CeV2Al20 (Fd-3m): calculated and measured properties

Volume
- calculated, r²SCAN: 16.29 Å³/atom
- lab: 16.77 Å³/atom (298 K, diffraction)